## CoNi8CuSn2 in P3m1
hybrid DFT (HSE06) results
remark: doubtful: the cell isn't fully relaxed
formation energy per atom: -0.08 eV/atom

## tetragonal tungsten monophosphide (WP) in I4<sub>1</sub>/amd, #141
BEEF-vdW results
average DOS within approximately ±0.2 eV of the Fermi level: 0.564 states/eV per atom

## rhombohedral ordered Cd<sub>0.6</sub>Mg<sub>0.4</sub>Te in R3m, #160, (0001)-plane biaxial strain: +2.4%
PET-OMAD-S (machine-learned potential) results
cell volume per atom: 34.8 Å3/atom

## Ag8Sn in I4/mmm
DFT (PBEsol) results
cell volume per atom: 17.3 Å3/atom

## triclinic C<sub>32</sub>H<sub>22</sub>CuN<sub>8</sub>O<sub>4</sub>S<sub>4</sub> in P1, #1
r2SCAN+D3(BJ) results
electron band mass: 2.99 m_0

## rhombohedral ordered Sn<sub>0.8</sub>Ge<sub>0.2</sub>Te in R-3m, #166
DFT (PBEsol) results
formation energy per atom: -0.25 eV/atom

## trigonal IrLaSbO<sub>6</sub> in P-31c, #163
MACE-MPA-0 (machine-learned potential) results
cell volume per atom: 14.2 Å3/atom

## HfV2WO10 in P4, at 10 GPa
hybrid DFT (HSE06) results
lowest photon energy hν with α ≥ 10 μm⁻¹: 4.622 eV
real part of the complex refractive index at 589 nm: 2.276
589 nm extinction coefficient: 0.000
real part of the complex refractive index at 193 nm: 2.178

## orthorhombic Pd<sub>4</sub>Co<sub>2</sub>Fe<sub>2</sub>As<sub>3</sub>P in Fmm2, #42, under +2.4% shear between [010] and [001]
PET-OMat-S (machine-learned potential) results
energy relative to the unstrained structure: 0.430 meV/atom
shear stress: 0.492 GPa

## Heusler Ni<sub>2</sub>MnSb, +1% strain applied along the [001] axis
DFT (PBEsol) results
magnetic moment: 0.98 Bohr magnetons per atom
observed: unstrained Ni2MnSb (L21, Fm-3m): saturation moment per atom = 0.88 μB (spontaneous magnetisation at 4.2 or 5 K)

## monoclinic Ni<sub>2</sub>Y<sub>2</sub>CGe<sub>2</sub> in C2/m, #12, pressurized to 8 GPa
DFT (r2SCAN) results
average DOS within approximately ±0.2 eV of the Fermi level: 0.615 states/eV per atom

## orthorhombic InAl<sub>5</sub>Rh<sub>2</sub>Y<sub>6</sub>Ge<sub>4</sub> in Amm2, #38
hybrid DFT (HSE06) results
computed energy band gap: 0.00 eV

## Ruddlesden-Popper Zn<sub>2</sub>K<sub>3</sub>F<sub>7</sub>
G0W0+BSE results
193 nm extinction coefficient: 0.000

## cubic SnCoAu<sub>2</sub> in F-43m, #216
optB88-vdW results
remark: doubtful: it includes the strain energy of another functional's geometry
formation energy per atom: 0.27 eV/atom

## CsYS2 in R-3m
DFT (PBEsol) results
electron band mass: 0.46 m_0

## orthorhombic Al<sub>4</sub>GaY<sub>2</sub>Si in Amm2, #38, (001)-plane biaxial strain: -1.5%
DFT (r2SCAN) results
maximum first-shell Al–neighbour separation r<sub>max</sub>: 3.274 angstrom
strain perpendicular to the (001) plane: 2.031 %

## trigonal barium titanium trisulfide (BaTiS<sub>3</sub>) in P3m1, #156
DFT (PBEsol) results
elastic Debye temperature θ<sub>D</sub>: 283.5 K

## trigonal Na<sub>2</sub>TeF<sub>6</sub> in P312, #149
DSH results
lowest photon energy hν with α ≥ 10 μm⁻¹: 7.872 eV
reflectivity R(λ = 589 nm): 3.417 %
real part of the complex refractive index at 589 nm: 1.454
589 nm extinction coefficient: 0.000
real part of the complex refractive index at 193 nm: 1.619
193 nm extinction coefficient: 0.000

## tetragonal Al<sub>2</sub>InAg<sub>3</sub>Se<sub>6</sub> in I-4, #82, pressurized to 2 GPa
DFT (r2SCAN) results
(V − V<sub>0</sub>)/V<sub>0</sub>: -3.245 %

## cubic ReRbF<sub>6</sub> in Fm-3m, #225
DFT (PBEsol) results
bulk modulus K: 14 GPa

## tetragonal calcium thioaluminate (CaAl<sub>2</sub>S<sub>4</sub>) in I422, #97
DFT (r2SCAN) results
remark: doubtful
electron band mass: 0.56 m_0

## hexagonal ordered Ga<sub>0.5</sub>Al<sub>0.5</sub>N in P6<sub>3</sub>mc, #186
RPA@r2SCAN results
formation energy per atom: -0.83 eV/atom

## HfNbF6 in Fm-3m
WC results
remark: doubtful: a missing or small moment may come from starting with too little spin, or none
average DOS within approximately ±0.2 eV of the Fermi level: 1.197 states/eV per atom
Voigt–Reuss–Hill shear modulus: 27.26 GPa
polycrystalline Young's modulus (Hill): 75.10 GPa
elastic modulus C<sub>11</sub>: 276.2 GPa
elastic modulus C<sub>12</sub>: 15.29 GPa
elastic modulus C<sub>44</sub>: 1.04 GPa

## triclinic AgCuSb<sub>2</sub>O<sub>4</sub> in P1, #1
DFT (r2SCAN) results
cell volume per atom: 16.6 Å3/atom

## Al3Ga3S6TeSe2 in Cm, +2% biaxial strain in the (001) plane
DFT (PBEsol) results
electron band mass: 0.21 m_0

## Cd6SSe2Te3 in Pm
DFT (PBEsol) results
average nearest-neighbor distance at the 4-coordinate Cd site: 2.708 angstrom

## BaYAgTe3 in Cmcm
PET-OMAD-S (machine-learned potential) results
Voigt–Reuss–Hill shear modulus: 17.35 GPa
polycrystalline Young's modulus (Hill): 44.88 GPa
Voigt-Reuss-Hill Poisson ratio ν<sub>VRH</sub>: 0.293
longitudinal acoustic velocity (polycrystalline average): 3.050 km/s
shear sound speed (polycrystalline): 1.649 km/s
elastic Debye temperature θ<sub>D</sub>: 174.2 K

## hexagonal Li<sub>2</sub>Ba<sub>2</sub>SbBi in P-6m2, #187
DFT (PBEsol) results
cell volume per atom: 31.4 Å3/atom

## trigonal ZrHf<sub>3</sub>Sb<sub>2</sub>As<sub>2</sub> in P-3m1, #164, (10-10)-plane biaxial strain: +3%
DFT (PBEsol) results
computed energy band gap: 0.00 eV

## alpha-PtTi, +4.5% strain applied along the [010] axis
r2SCAN+rVV10 results
cell volume per atom: 15.7 Å3/atom
observed: unstrained PtTi (Pm-3m): volume = 16.26 Å³/atom (diffraction)

## K3Tl2AuO2Te in P-4m2
r2SCAN+D3(BJ)-ATM results
lowest zone-center optical phonon frequency (negative if imaginary): -126.6 cm^-1

## trigonal V<sub>3</sub>TaTi<sub>2</sub>C<sub>4</sub> in P-3m1, #164, pressurized to 16 GPa
PBEsol+DMFT results
largest screened d-shell local moment in the paramagnetic phase: 0.459 μ_B
largest instantaneous d-electron local moment: 1.826 μ_B
mass enhancement m*/m: 1.397